[PBEsol] Ti₂TaW₅ (#12), ε_biax = +1.5% in the (001) plane (remark: without LO-TO splitting): top zone-centre optical mode = 292 cm-1
[PET-OMat-S (machine-learned potential)] AgCuGa2 (I-4m2): softest optical mode frequency at q = 0 (negative if unstable) = 82.09 cm-1
[PBEsol] silicon(IV) oxide (#5), [100] axis strained uniaxially by +1.5%: εs = 3.5; vs expt.: unstrained SiO2 (amorphous, fused quartz): static permittivity = 3.9 (at 1 MHz)
[PBEsol] Y₂ZrAg₃ (#164): compression modulus = 87 GPa
[MACE-MPA-0 (machine-learned potential)] Nb₄Mo₃Ni (#47): compression modulus = 222 GPa
[r2SCAN] Co₄FeRu₃ (#229): ΔEf = 0.06 eV/atom
[PBEsol] HgCd₂STe₂ (#8): average volume per atom = 30.9 Å³ per atom
[PBEsol] Cu₂SiSe₃ (#36) (remark: doubtful): average ε∞ = 11.90, n_avg (long-wavelength limit, mean over directions) = 3.450
[optB88-vdW] β-gallium sesquiselenide (#9): calculated minimum direct band gap = 0.905 eV; vs expt.: band gap = 1.98 eV (β, 300 K, electrical)
[r2SCAN] TiNbIn₂ (#123): electron-phonon resistivity at 300 K = 16.1 uOhm cm
[r2SCAN] NaIn₃P₂Se₂ (#115): harmonic average of the effective mass of holes over crystal directions = 0.411 m₀
[GFN1-xTB (tight binding)] 10H-carborundum (#156), [0001] axis strained uniaxially by -0.5%: average volume per atom = 11.3 Å³ per atom; vs expt.: unstrained SiC (P3m1): volume = 10.34 Å³/atom (diffraction)
[LAK] Sn₂Si₃C₄Ge (#156): calculated band gap = 0.00 eV
[r2SCAN] Cu2ZnGeTeS3 (Cm): Te–neighbour distance averaged over the 4 closest atoms = 2.570 Å, S–neighbour distance averaged over the 4 closest atoms = 2.313 Å
[r2SCAN] strontium indium oxide (#62), [001] axis strained uniaxially by +2.4%: εs = 13.4; vs expt.: unstrained SrIn2O4 (Pnma): static permittivity = 11.2 (polycrystal, infrared reflectivity)
[PBEsol] LiMgTlF₄ (#107): average volume per atom = 15.3 Å³ per atom
[r2SCAN] Gd₃RhZn₂ (#123) (remark: without LO-TO splitting): top zone-centre optical mode = 136 cm-1
[PBEsol] HfNi₅ (#65), ε_biax = +3% in the (100) plane (remark: doubtful: the average over energy may be far from the value at the Fermi level itself, and can even change the other way): DOS within ~0.2 eV of EF = 1.045 states/eV per atom
[r2SCAN] InSnSb (P3m1), +1.5% uniaxial strain along [0001], other dimensions held: calculated band gap = 0.00 eV
[PET-OMat-S (machine-learned potential)] Sr₂Ca₂As₂S (#139): compression modulus = 40 GPa
[r2SCAN+D3(BJ)-ATM+SOC] Pt₆MgAl (#225): ΔEf = -0.65 eV/atom
[r2SCAN] OsSn (#198): theoretical density = 14.71 g/cm^3, avg. NN distance rNN = 2.687 Å, lattice parameter a = 5.187 Å, mean bond length between the Sn site and its 4 nearest neighbours = 2.688 Å
[HSE06] Pb6CdSTe6 (R3m), -1.5% biaxial strain in the (0001) plane: strain perpendicular to the (0001) plane = 1.542 %
[BLYP] MoNi₃ (#223) (remark: doubtful: it includes the strain energy of another functional's geometry): ΔEf = -0.01 eV/atom